Calculated properties

Compound & Symmetry & Functional & Remark & Formation energy [eV per atom] & lab value \\
\hline
RuRh4Ga5 & P4/mmm & DFT (PBEsol) & - & -0.65 & - \\
YCoH$_{6}$ & #166 & hybrid DFT (HSE06) & - & -0.42 & - \\
YTiN & #129 & TM & - & -1.20 & - \\
La$_{2}$Co$_{4}$ZnGe$_{3}$ & #115 & TM & doubtful: it includes the strain energy of another functional's geometry & -0.48 & - \\
Zr$_{2}$SnSe$_{5}$Te & #8 & r2SCAN+D3(BJ) & - & -1.10 & - \\
HgBiAs & #160 & PET-OMat-S (machine-learned potential) & doubtful: it relaxed to a cell whose proportions differ from the given one's by over 8% & 0.06 & - \\
alpha-MoB & - & DFT (r2SCAN) & - & -0.53 & formation enthalpy -104 kJ/mol (at 298 K) \\
Y$_{2}$PtCuAl$_{4}$ & #38 & optB86b-vdW & doubtful: it includes the strain energy of another functional's geometry & -0.75 & - \\
MgCd$_{3}$TeS$_{3}$ & #8 & DFT (r2SCAN) & - & -0.92 & - \\
Ir$_{4}$S$_{3}$OCl$_{4}$ & #156 & rVV10 & - & -0.48 & - \\
Rb$_{2}$TlPO$_{4}$ & #121 & DFT (r2SCAN) & - & -2.03 & - \\
ZrNiCu4 & F-43m & AM05 & - & -0.17 & - \\
ZrIrIn$_{5}$ & #123 & r2SCAN+SOC & - & -0.31 & - \\
CaCu2Zn3 & P6/mmm & vdW-DF2 & - & -0.32 & - \\
AuCuHgSiS$_{4}$ & #82 & DFT (PBEsol) & - & -0.33 & - \\
WIr3 & Pm-3m & DFT (r2SCAN) & - & -0.29 & - \\
SrCaPdGa & #38 & DFT (r2SCAN) & - & -0.59 & - \\
MoTaTi$_6$Ge$_4$ & C2/m & MACE-MPA-0 (machine-learned potential) & - & -0.49 & - \\
Be$_{3}$Hg$_{5}$S$_{6}$Se$_{2}$ & #156 & PET-OMat-S (machine-learned potential) & - & -0.31 & - \\
InAl$_{2}$SbAs$_{2}$ & #8 & PET-OMat-S (machine-learned potential) & - & -0.29 & - \\
Mg$_{2}$Bi$_{3}$As & #5 & TPSS & doubtful: it relaxed to a cell whose proportions differ from the given one's by over 8% & -0.14 & - \\
YGe2NbO8 & I-4 & DFT (PBEsol) & - & -2.42 & - \\
TiW$_{3}$CN$_{3}$ & #187 & WC & doubtful: it includes the strain energy of another functional's geometry & -0.81 & - \\
Al$_{2}$SSe$_{2}$ & #44 & vdW-DF3-opt1 & doubtful: it includes the strain energy of another functional's geometry & -0.96 & - \\